First-principles data

At the DFT-PBE level, Ga$_{2}$AlN$_{3}$ [No. 146] shows a lattice constant a of 5.520 Å, a lattice constant c of 15.53 Å, a density of 5.067 g/cm³ and a mean distance to the nearest neighbour of 1.930 Å.
According to r²SCAN+rVV10, PtCo$_{7}$Ge$_{7}$Si [No. 8] has a theoretical band gap of 0.00 eV.
At the optB88-vdW level, YNbSe$_{2}$Te$_{2}$ [No. 187] (at 6 gigapascals) shows a density of states within about 0.2 eV of the Fermi level of 0.930 states/eV per atom.
At the WC level, CuPt-ordered InGaSb$_{2}$ [No. 160] (+2% biaxial strain in (11$\bar{2}$0), no Poisson relaxation) shows a density of states within about 0.2 eV of the Fermi level of 0.026 states/eV per atom.
According to PBE+SOC, ZrSiCSn [No. 25] has a theoretical band gap of 0.00 eV.
At the DFT-HSE06 level, TiSiC$_{2}$ [No. 115] shows a theoretical band gap of 1.62 eV.
At the MACE-MPA-0 (machine-learned potential) level, Au$_{4}$VO$_{4}$ [No. 121] (ε_[001] = +1%, uniaxial) shows a volume of 16.1 Å³/atom.
According to vdW-DF, TaPtSe$_{4}$ [No. 10] has a theoretical band gap of 0.00 eV.
At the DFT-PBE level, CSi$_{3}$O$_{8}$ [No. 12] (remark: doubtful: it includes the strain energy of another functional's geometry) shows an energy of formation of -1.77 eV/atom.
At the SCAN level, Zr2TiPtSi4 [Pm] (+2% biaxial strain in the (100) plane) shows a density of states within about 0.2 eV of the Fermi level of 0.498 states/eV per atom.
At the PET-OMat-S (machine-learned potential) level, CuCr2O4 [Fd-3m] (-0.75% biaxial strain in the (111) plane) shows an energy relative to the unstrained cell of 0.958 meV/atom and a mean in-plane stress, positive in tension of -1.657 GPa.
At the SevenNet-l3i5 (machine-learned potential) level, Cd$_{3}$Zn$_{2}$S$_{5}$ [No. 139] (at the lattice parameters of Mg$_{3}$Zn$_{2}$S$_{5}$) shows a lowest optical phonon at the zone centre (negative if imaginary) of -40.77 cm⁻¹.
At the DFT-PBEsol level, InGa6AlN8 [Pm] (+0.5% biaxial strain in the (010) plane) shows a volume of 11.8 Å³/atom.
According to DFT-PBE, Mn3Co3Pt2 [P-4m2] has a net moment of 1.81 μB/atom.
According to MACE-MPA-0 (machine-learned potential), PtNiTe2 [R3m] (remark: doubtful: it includes the strain energy of another functional's geometry) has an energy of formation of -0.23 eV/atom.
According to HSE06@PBE, Pb2AlTaO6 [P4/mmm] (-1% biaxial strain in the (001) plane) has a theoretical smallest direct gap of 3.083 eV.
According to revPBE, Gd$_{2}$AuSn$_{4}$ [No. 115] (ε_[100] = +2.4%, uniaxial) has a density of states within about 0.2 eV of the Fermi level of 0.454 states/eV per atom, a spin polarisation near the Fermi level of -6.20 % and a largest spin moment on one atom of 7.125 μB.
At the r²SCAN+rVV10 level, Ba$_{2}$InSbO$_{6}$ [No. 123] shows an energy of formation of -2.43 eV/atom.
According to DFT-PBE, LiAg$_{2}$Ge [No. 225] (at the lattice parameters of LiAg$_{2}$In) has a density of states within about 0.2 eV of the Fermi level of 0.272 states/eV per atom and a mean Fermi velocity of 8.911 10⁵ m/s.
At the GW (G0W0@PBE) level, In$_{2}$GaP$_{3}$ [No. 119] shows a theoretical band gap of 1.50 eV.
At the PBE+D3(BJ) level, InNbS$_{4}$ [No. 187] ((0001) biaxial strain, ε = +0.8%) shows a strain normal to the (0001) plane of -1.156 %.
At the DFT-HSE06 level, Cr2Te3 [R-3] shows a largest spin moment on one atom of 3.479 μB. When Cr2Te3 (P-31c) is measured, the ordered moment is 2.78 μB (for Cr, the largest of three Cr sites, by neutron scattering, on a single crystal).
At the HSE06@PBE level, rubidium hexafluoroarsenate [No. 148] shows a theoretical smallest direct gap of 7.664 eV.
At the WC level, AuAg$_{3}$In [No. 160] ((0001) biaxial strain, ε = -1.5%) (remark: doubtful) shows a density of states within about 0.2 eV of the Fermi level of 0.325 states/eV per atom.
At the DFT-r2SCAN level, TaTiRu$_{3}$Co$_{3}$ [No. 99] ((001) biaxial strain, ε = -3%) shows a strain normal to the (001) plane of 3.713 %.
According to DFT-PBE, LiAgNb$_{2}$O$_{6}$ [No. 146] ((0001) biaxial strain, ε = +1.2%) has a mean electron mass of 2.01 m_e.
According to rSCAN, PdCo$_{3}$ [No. 166] ((0001) biaxial strain, ε = -0.75%) has a density of states within about 0.2 eV of the Fermi level of 0.913 states/eV per atom, a mean Fermi velocity of 3.386 10⁵ m/s, a spin polarisation near the Fermi level of -69.51 % and a largest spin moment on one atom of 1.995 μB.
At the DFT (LDA) level, Zr$_{2}$Ti$_{2}$VN$_{5}$ [No. 166] ((0001) biaxial strain, ε = -0.8%) shows a density of states within about 0.2 eV of the Fermi level of 0.451 states/eV per atom.
At the DFT-PBEsol level, HfWN$_{2}$ [No. 123] shows a theoretical band gap of 0.00 eV.
According to PET-OMAD-S (machine-learned potential), Ga$_{5}$P$_{3}$AsSb [No. 8] has a bulk modulus of 67 GPa.
At the DFT-PBEsol level, FeCo$_{2}$ [No. 12] shows a lattice constant a of 10.83 Å, a lattice constant b of 2.468 Å, a lattice constant c of 4.927 Å, a density of 9.007 g/cm³, a mean distance to the nearest neighbour of 2.432 Å and a β of the conventional cell of 103.4 °.
According to DFT-r2SCAN, HfZrN$_{2}$ [No. 164] has a volume of 11.8 Å³/atom.